DFT results

At the revTPSS level, Sn₇C₃Ge₄ in R3m (remark: doubtful: it includes the strain energy of another functional's geometry) shows an enthalpy of formation of 0.5 eV atom⁻¹.
According to PBEsol, delta′-NbN (+0.8% biaxial strain parallel to (0001)) has a volume per atom of 11 Å^3/atom. In the lab, unstrained NbN (P63/mmc) shows a volume of 10.55 Å³/atom (diffraction).